PBEsol0 predicts that cubic cesium germanium iodide [Pm-3m] (cell parameters taken from CsSnI3) has a computed direct band gap of 2.004 eV. When unstrained CsGeI3 (R3m) is measured, the band gap is 1.6 eV.
r2SCAN predicts that tetragonal Li2TaNbO6 [P4/m] has a CBM effective mass of 0.47 m_0.
PBE predicts that rhombohedral bismuth ferrite [R3c] (ε_biax = +1% in the (0001) plane) (remark: not the ground state; doubtful) has a ΔE vs. the undeformed cell of 1.883 meV atom⁻¹ and an avg. in-plane stress (+ = tension) of 2.182 GPa.
PBEsol predicts that Ti2Pt2GeSi [Pmn21] (+0.5% uniaxial strain along [010]) (remark: doubtful: the average over energy may be far from the value at the Fermi level itself, and can even change the other way) has a density of states within about 0.4 eV of the Fermi energy of 0.442 states/eV per atom.
MACE-MPA-0 (machine-learned potential) predicts that cubic TiFeSb [F-43m] has a volume per atom of 17.4 A^3/atom.
PBE predicts that PtTe2 [Pa-3] has a longitudinal wave velocity of the polycrystalline aggregate of 3.631 km s⁻¹, a speed of sound (shear waves, polycrystal) of 1.734 km s⁻¹ and a θD from elastic constants of 198.8 K.
PBE gives rhombohedral MnZnTi2O6 [R3] a volume per atom of 10.8 A^3/atom.
r2SCAN predicts that monoclinic SiCO4 [P2_1] has a volume per atom of 10.6 A^3/atom.